First-principles data

Compound & Space group & Theory & Average volume per atom [Å3/atom] & expt. \\
\hline
chalcopyrite MgSiP$_2$ & - & r²SCAN & 20.9 & volume = 20.65 Å³/atom (diffraction) \\
Zr3Tc2Ga & P-3m1 & r²SCAN & 18.0 & - \\